Simulation summary

wurtzite AlN [P63mc] by r2SCAN => lowest optical phonon frequency at Γ (imaginary shown as negative) 249.5 cm-1, relative permittivity εr (electronic contribution, averaged over directions) 4.201, polarization-averaged long-wavelength refractive index 2.050, signed birefringence (nε − nω) 0.046 [lab value: electronic permittivity = 4.6, refractive index = 2.15 (at 413.3 nm)]
orthorhombic In₂GaSb₃ [Imm2, orthorhombic] by PET-OMAD-S+D3(BJ) (machine-learned potential) => lowest optical phonon frequency at Γ (imaginary shown as negative) 36.77 cm-1
tetragonal Fe₄CoPtNi₂ [P4mm, tetragonal] by PET-OMat-S (machine-learned potential) => lowest optical phonon frequency at Γ (imaginary shown as negative) 82.01 cm-1
rhombohedral BaTiO₃ [R3m, rhombohedral], -1.5% biaxial strain parallel to (0001) by PBEsol => lowest optical phonon frequency at Γ (imaginary shown as negative) 171.7 cm-1, relative permittivity εr (electronic contribution, averaged over directions) 6.161, polarization-averaged long-wavelength refractive index 2.482, signed birefringence (nε − nω) -0.061 [lab value: unstrained BaTiO3 (P4mm): electronic permittivity = 5.76 (approximate, square of visible refractive index 2.4); unstrained BaTiO3 (phase not stated): refractive index = 2.4 (single crystal, at 589 nm, described as isotropic); unstrained BaTiO3 (tetragonal, P4mm): size of the birefringence = 0.055 (single crystal, at 589 nm, 298 K)]
dhcp Al, under an applied pressure of 3 GPa by PBEsol => lowest optical phonon frequency at Γ (imaginary shown as negative) 90.67 cm-1
monoclinic ordered Si₂.₅Ge₀.₅P₄ [Pm, monoclinic] by SevenNet-0 (machine-learned potential) => lowest optical phonon frequency at Γ (imaginary shown as negative) -66.27 cm-1
rhombohedral GaAl₄P₄As [R3m, rhombohedral] by r2SCAN => lowest optical phonon frequency at Γ (imaginary shown as negative) 60.79 cm-1
orthorhombic SnSi₅ [Imm2, orthorhombic], under an applied pressure of 1.5 GPa by MACE-MPA-0 (machine-learned potential) => lowest optical phonon frequency at Γ (imaginary shown as negative) 103.3 cm-1
calcite-type ZnCO₃, (0001) plane strained biaxially by +1.6%, remaining dimensions unchanged by PBEsol => lowest optical phonon frequency at Γ (imaginary shown as negative) 138.5 cm-1, relative permittivity εr (electronic contribution, averaged over directions) 3.512, polarization-averaged long-wavelength refractive index 1.874, signed birefringence (nε − nω) -0.264 [lab value: unstrained ZnCO3 (R-3c): refractive index = 1.7; unstrained ZnCO3 (smithsonite, R-3c): size of the birefringence = 0.225 (at 589 nm, uniaxial negative)]
Ga [Cmce] by PBEsol => lowest optical phonon frequency at Γ (imaginary shown as negative) 74.08 cm-1
orthorhombic CaCuOSe [Pmmm, orthorhombic] by LDA => lowest optical phonon frequency at Γ (imaginary shown as negative) -186.6 cm-1
tetragonal TiAgAl₂ [P4/mmm, tetragonal], under an applied pressure of 3 GPa by PBE => lowest optical phonon frequency at Γ (imaginary shown as negative) 150.3 cm-1
TaNb5P6 [Cm] by PET-MAD-S 1.6 (machine-learned potential) => lowest optical phonon frequency at Γ (imaginary shown as negative) 112.1 cm-1
rhombohedral In₂Al₃P₂As₃ [R3m, rhombohedral], under an applied pressure of 8 GPa by PBEsol => lowest optical phonon frequency at Γ (imaginary shown as negative) 29.54 cm-1
wurtzite ZnS by optB88-vdW => lowest optical phonon frequency at Γ (imaginary shown as negative) 65.99 cm-1
tetragonal TlAlSb₂ [P4̄m2, tetragonal], [100], [001] shear strain component = +4.5% by PBEsol => lowest optical phonon frequency at Γ (imaginary shown as negative) 33.22 cm-1
WC-type MoN [P-6m2], -3% biaxial strain in the (0001) plane by PET-OMat-S (machine-learned potential) => lowest optical phonon frequency at Γ (imaginary shown as negative) 368.0 cm-1
tetragonal ordered Hf₀.₇₅Zr₀.₂₅O₂ [P4̄2m, tetragonal], -2.4% biaxial strain parallel to (001) by PBEsol => lowest optical phonon frequency at Γ (imaginary shown as negative) 90.34 cm-1
trigonal ordered Hf₀.₅Zr₀.₅S₂ [P3̄m1, trigonal], +3% biaxial strain parallel to (0001) by PBE+D3(BJ) => lowest optical phonon frequency at Γ (imaginary shown as negative) 28.00 cm-1
tetragonal ordered Sn₀.₂Si₀.₈C [I4̄, tetragonal] by PET-OMat-S (machine-learned potential) => lowest optical phonon frequency at Γ (imaginary shown as negative) 222.9 cm-1
cubic SrHfO₃ [Pm3̄m, cubic], +1.6% uniaxial deformation along [110], cell otherwise fixed by PBE => lowest optical phonon frequency at Γ (imaginary shown as negative) -50.47 cm-1, relative permittivity εr (electronic contribution, averaged over directions) 4.366, polarization-averaged long-wavelength refractive index 2.090
tetragonal SiSe₂ [I4̄2d, tetragonal] by PBE+D3 => lowest optical phonon frequency at Γ (imaginary shown as negative) 69.86 cm-1
zinc blende Si₀.₅Ge₀.₅, +3.6% biaxial strain parallel to (110) by PET-MAD-S 1.6 (machine-learned potential) => lowest optical phonon frequency at Γ (imaginary shown as negative) 377.8 cm-1
orthorhombic ordered In₀.₅Ga₀.₅S [I222, orthorhombic] by SevenNet-l3i5 (machine-learned potential) => lowest optical phonon frequency at Γ (imaginary shown as negative) -76.62 cm-1
hexagonal CdPb [P6̄m2, hexagonal] by PET-MAD-S 1.6 (machine-learned potential) => lowest optical phonon frequency at Γ (imaginary shown as negative) 29.74 cm-1
cubic RbCdBr₃ [Pm3̄m, cubic] by LDA => lowest optical phonon frequency at Γ (imaginary shown as negative) 21.40 cm-1
δ-AuSn, (112̄0) plane strained biaxially by -4.5%, remaining dimensions unchanged by PET-MAD-S 1.6 (machine-learned potential) => lowest optical phonon frequency at Γ (imaginary shown as negative) 55.99 cm-1
perovskite KMgF3 [Pm-3m], +3% biaxial strain in the (001) plane by PBEsol => lowest optical phonon frequency at Γ (imaginary shown as negative) 122.8 cm-1, relative permittivity εr (electronic contribution, averaged over directions) 2.095, polarization-averaged long-wavelength refractive index 1.447, signed birefringence (nε − nω) -0.005 [lab value: unstrained KMgF3 (Pm-3m): electronic permittivity = 1.85 (single crystal, infrared reflectivity at room temperature), refractive index = 1.404 (at 632.8 nm)]
antifluorite Li₂O, +2.4% biaxial strain parallel to (001) by rigid-ion Morse (force field) => lowest optical phonon frequency at Γ (imaginary shown as negative) 456.1 cm-1
CuZn2AlSe4 [I-42m] by LDA => lowest optical phonon frequency at Γ (imaginary shown as negative) 69.05 cm-1
rhombohedral Bi₂O₃ [R3̄c, rhombohedral], at the lattice parameters of Tl₂O₃ by PBE => lowest optical phonon frequency at Γ (imaginary shown as negative) -55.15 cm-1
monoclinic ordered Ta₀.₅Nb₀.₅Al₂ [P2, monoclinic] by PET-MAD-S 1.6 (machine-learned potential) => lowest optical phonon frequency at Γ (imaginary shown as negative) 49.74 cm-1